| crystal | symmetry | case | theory | remark | result | expt. |
|---|---|---|---|---|---|---|
| YGa3O6 | R3 | (0001) in-plane biaxial strain of -2% | DFT-PBEsol | doubtful: it includes the strain energy of another functional's geometry | strain energy -0.054 meV per atom | - |
| dimanganese arsenide (Mn2As) | P-62m | - | DFT-PBE | - | near-Fermi-level density of states (DOS, window half-width ≈ 0.2 eV) 0.893 states/eV per atom; spin polarization near the Fermi level -68.82 %; largest atomic spin magnetic moment 3.002 Bohr magnetons | Mn2As (tetragonal): ordered moment = 3.5 μB (powder, for Mn, Mn(II) site, neutron diffraction) |
| Pt3Fe | P4/mmm | uniaxial strain ∥ [100]: -0.8% | DFT (LDA) | - | theoretical band gap E_g 0.0 eV | - |
| yttrium orthoaluminate (YAlO3) | Imma | uniaxial strain ∥ [001]: +0.75% | DFT-PBEsol | - | maximum distance from Y to its first-shell neighbors 2.327 angstrom; mean ε_trans -0.210 % | - |
| ordered Ge0.5Sn0.5O2 | P63 | - | DFT-PBE | - | m_e* 0.45 m0 | - |
| La2Fe2AlSn | Pnma | - | DFT-PBE | - | magnetic moment 0.0 μ_B/atom | - |
| Ti2NbCAs2 | P3m1 | - | DFT-PBE | doubtful: it includes the strain energy of another functional's geometry | E_f -0.7 eV/atom | - |
| Sr3CaPtO6 | R-3c | - | DFT-PBE | doubtful | m_e* 3.15 m0 | - |
| rock-salt strontium selenide | Fm-3m | - | DFT (LDA) | - | theoretical smallest valence-to-conduction band gap at the same k-point 2.536 eV | smallest direct gap = 4.47 eV (NaCl type, single crystal, 2 K, direct gap at X point) |
| w-aluminum nitride | - | - | GW (G0W0 from PBE) | - | theoretical band gap E_g 5.6 eV | band gap = 6.2 eV (2H, direct) |
| Sc5InN6 | P2/m | +1.6% biaxial strain in the (001) plane | hybrid DFT (HSE06) | - | theoretical smallest valence-to-conduction band gap at the same k-point 1.496 eV | - |
| SnZrS4 | - | sheet | DFT-PBE | - | IP 6.7 eV | - |
| Al2CS | R3m | +2% uniaxial strain along [11-20], other dimensions held | DFT (LDA) | without LO-TO splitting | maximum zone-center phonon frequency (no LO-TO splitting) 743 cm⁻¹ | - |
| strontium stannate (SrSnO3) | Imma | - | DFT-PBE | - | cell volume per atom 14 Å³ per atom | SrSnO3 (Pnma): volume = 13.07 Å³/atom (diffraction) |
| A15 Nb3Si | Pm-3n | at 2 GPa | DFT-PBE | - | cell volume per atom 17 Å³ per atom | Nb3Si (Pm-3m) at ambient pressure: volume = 18.79 Å³/atom (diffraction) |
| LuYAl2O6 | R32 | at p = 6 GPa | DFT-PBE | - | cell volume per atom 10 Å³ per atom | - |